Simulation summary

compound & space group & system & method & remark & result & expt. \\
\hline
CdZn3Te4 & P3m1 & [0001] axis strained uniaxially by +0.5% & Stillinger-Weber (force field) & - & V/N 29.8 A^3/atom & - \\
Au2O3 & Fdd2 & - & GLLB-SC & - & electron effective mass 0.98 m_0 & - \\
SnGeSe2 & Pmc21 & (001) biaxial strain, ε = -1.5% & HSE06@PBE & - & computed E_g 0.80 eV & - \\
MgZn & P-6m2 & (0001) biaxial strain, ε = -0.75% & DFT-LDA & without LO-TO splitting & highest optical phonon frequency at Γ 269 cm⁻¹ & - \\
VFeS2F2 & Pmm2 & pressurized to 8 GPa & SCAN & - & largest atomic spin magnetic moment 1.949 μB & - \\
tantalum ditelluride & - & isolated sheet & optB86b-vdW & - & work function Φ 4.58 eV & - \\
WGa2B2 & Imm2 & - & DFT (PBE) & - & V/N 12.9 A^3/atom & - \\
OsAgS3 & R3c & (0001) biaxial strain, ε = +1% & DFT (PBE) & - & average DOS within approximately ±0.2 eV of the Fermi level 0.713 states/eV per atom; ΔE vs. the undeformed cell 1.217 meV/atom; ⟨σ_∥⟩ (tension positive) 1.031 GPa & - \\
lithium bromide & Fm-3m & with the lattice vectors of LiCl & DFT (PBE) & - & computed E_g 5.70 eV & unstrained LiBr (rock salt, Fm-3m): band gap 7.6 eV (mostly low-temperature values) \\
YSc2In3N6 & P3m1 & - & DFT-LDA & - & reciprocal of the direction-averaged inverse hole effective mass 0.404 m_0 & - \\
SnHgS2 & P-4m2 & - & r2SCAN meta-GGA & - & V/N 29.8 A^3/atom & - \\
SnGeO4 & Cmmm & [100] axis strained uniaxially by +1.5% & DFT (PBE) & - & computed E_g 0.54 eV & - \\
SnSi3S8 & C2 & - & revPBE+D3(BJ) & doubtful: it relaxed to a cell whose proportions differ from the given one's by over 8% & reciprocal of the direction-averaged inverse hole effective mass 0.679 m_0 & - \\
Y2Sc5AlN8 & P4/mmm & - & DFT (PBEsol) & without LO-TO splitting & highest optical phonon frequency at Γ 640 cm⁻¹ & - \\
TaSiC2 & Pm & -1% biaxial strain in the (001) plane & MACE-MPA-0 (machine-learned potential) & - & ΔE vs. the undeformed cell 2.364 meV/atom; ⟨σ_∥⟩ (tension positive) -3.090 GPa & - \\
Pb2ZrTiO6 & P4mm & -1% uniaxial strain along [110] & GLLB-SC & - & computed E_g 3.21 eV & - \\
SnSiGe2 & P3m1 & - & r2SCAN meta-GGA & - & V/N 24.9 A^3/atom & - \\
BeZnSe2 & P3m1 & shear strain of +3% between the [0001] and [11-20] directions & PET-OMat-S+D3(BJ) (machine-learned potential) & - & ΔE vs. the undeformed cell 1.850 meV/atom; shear stress τ 0.981 GPa & - \\
bismuth titanate & C2/m & pressurized to 12 GPa & GLLB-SC & - & electron effective mass 0.76 m_0 & - \\
NbVO5 & Pmn21 & - & DFT (PBEsol) & doubtful: it includes the strain energy of another functional's geometry & ΔH_f -2.52 eV/atom & - \\
rocksalt scandium monosulfide & Fm-3m & - & DFT-LDA & - & average DOS within approximately ±0.2 eV of the Fermi level 0.479 states/eV per atom; mean carrier speed at the Fermi energy 7.830 10⁵ m/s; shear modulus (VRH average) 66.42 GPa; isotropic Young's modulus in the Voigt–Reuss–Hill (VRH) scheme 169.0 GPa; elastic stiffness constant C11 304.9 GPa; elastic stiffness constant C12 33.19 GPa & - \\
CsCl-type ruthenium monosilicide & Pm-3m & shear strain of +1.2% between the [001] and [110] directions & DFT (PBE) & - & ΔE vs. the undeformed cell 0.291 meV/atom; shear stress τ 0.699 GPa & - \\
KYCdN2 & P-4m2 & - & PET-MAD-S 1.6 (machine-learned potential) & - & ΔH_f -0.49 eV/atom & - \\
tetradymite-type Sb2SeTe2 & - & - & PBE+D4 & - & V/N 30.2 A^3/atom & volume 30.32 Å³/atom (302 K, diffraction) \\